Calculated properties

Calculations on Pb3GeSi14C2 (space group Pm) with PBEsol yield an average volume per atom of 20.6 Å³ per atom.
With LDA, we obtain for Ba2HfTiS6 (space group P4mm) an average volume per atom of 22.3 Å³ per atom.
Calculations on Mn2SrSi2 (space group Fmmm) with r2SCAN yield an average volume per atom of 19.6 Å³ per atom.
Calculations on B2 ZnSc (space group Pm-3m) with r²SCAN+D3(BJ)-ATM yield an average volume per atom of 18.2 Å³ per atom. Measurements on ZnSc (Pm-3m) find a volume of 18.80 Å³/atom (diffraction).
Calculations on CaSiSeO6 (space group P312) with r2SCAN yield an average volume per atom of 11.0 Å³ per atom.
Calculations on CaBaO2 (space group P-6m2) with rigid-ion Morse (force field) yield an average volume per atom of 16.9 Å³ per atom.
Calculations on MgBa2P2 (space group Cmc2_1) with HSE06 yield an average volume per atom of 30.4 Å³ per atom.
Calculations on AcFBrI (space group R3m) with rVV10 yield an average volume per atom of 31.4 Å³ per atom.